Calculated properties

| formula | space group | system | functional | mean atomic volume [Å³/atom] | observed |
|---|---|---|---|---|---|
| C₅H₃I₂N | Fmm2, #42 | uniaxially strained by -0.75% along [100] | HSE06+D3 | 17.0 | unstrained C5H3I2N (Fmm2): volume = 16.30 Å³/atom (148 K, diffraction) |
| PtSiGe | I4̄, #82 | - | MACE-MPA-0 (machine-learned potential) | 17.6 | - |